Compound; Symmetry; Theory; Remark; Static dielectric constant; observed
ZnO; R3m; r2SCAN; -; 9.2; ZnO (wurtzite, P63mc): static permittivity = 9
α-NdB₃O₆; -; r2SCAN; -; 8.3; -
HfS₂; P6₃/mmc; r²SCAN and r²SCAN+rVV10; has imaginary modes; 22.8; HfS2 (P-3m1): static permittivity = 23.1 (in the basal plane, infrared reflectivity)
MnNd₄OSe₆; P6₃mc; r²SCAN and PBEsol+U; -; 23.5; -
Na₂Ni(SO₄)₂·4H₂O; P2₁/c; r²SCAN+U and HSE06; -; 5.5; -
Sr3Se2S; P-3m1; r²SCAN and r²SCAN+rVV10; -; 10.2; -
Co4Ta2O9; P-3c1; r²SCAN+U and HSE06; -; 15.7; -
AlCu₂YSr₂O₇; Ima2; r²SCAN and HSE06; -; 13.7; -
EuH₂; Pnma; r²SCAN and HSE06; -; 10.3; -
ZnLa₆Ge₂S₁₄; P3; r2SCAN; -; 20.9; -
Mn₃MgCu₂O₈; P4₃32; PBEsol+U; -; 13.6; -
yavapaiite-type BaGeP₂O₈; -; r2SCAN; -; 8.6; -
WGaSr₂O₆; P2₁/c; r²SCAN+U and HSE06; -; 24.7; -
Tl₂(C₂H₂O₄)(C₂O₄); P2₁/c; r²SCAN and r²SCAN+rVV10; -; 10.1; -
Ti₂BaO₅; Pnma; r2SCAN; -; 18.8; Ti2BaO5 (C2): static permittivity = 200 (ceramic, 293 K, at 1 MHz)
hexagonal InGaO3; P63/mmc; r2SCAN; -; 11.8; -
Li₂SiO₃; Cmc2₁; r2SCAN; -; 6.0; static permittivity = 6.7 (1 kHz to 10 MHz)
Sr6BiAl(BO3)6; R-3; r2SCAN; -; 12.0; -
SiAsSe₃; R3̄; r²SCAN and r²SCAN+rVV10; -; 13.9; -
In₂La₂BaS₇; Pbam; r2SCAN; -; 23.9; -
CaRbAs; P4/nmm; r²SCAN and r²SCAN+rVV10; -; 10.9; -
CrMg₂SrN₄; Pmn2₁; r2SCAN; -; 12.0; -
TiC₂O₆; P2₁/c; r2SCAN; -; 17.6; -
ThSe₂; Pnma; r²SCAN and r²SCAN+rVV10; -; 26.6; -
CdC₁₀N₂H₈I₂; Cmmm; r²SCAN and r²SCAN+rVV10; has imaginary modes; 5.0; -
double perovskite OsCa₃O₆; -; PBEsol+U; -; 25.8; -
VMnMgF₆; P4₂nm; r²SCAN+U and HSE06; -; 5.4; -
U₃CuO₁₀; P1̄; r²SCAN and HSE06; -; 12.8; -
Cu₂CaSrF₈; I4̄; r²SCAN and HSE06; -; 8.2; -
BaSiO3; R-3m; r2SCAN; -; 23.8; BaSiO3 (P212121): static permittivity = 11.1 (polycrystal, 92.4% dense, Hakki-Coleman resonator)
CdBa₂Te₃; Pnma; r²SCAN and r²SCAN+rVV10; -; 12.8; -
Ca2LaBiO6; R-3; r2SCAN; -; 15.8; -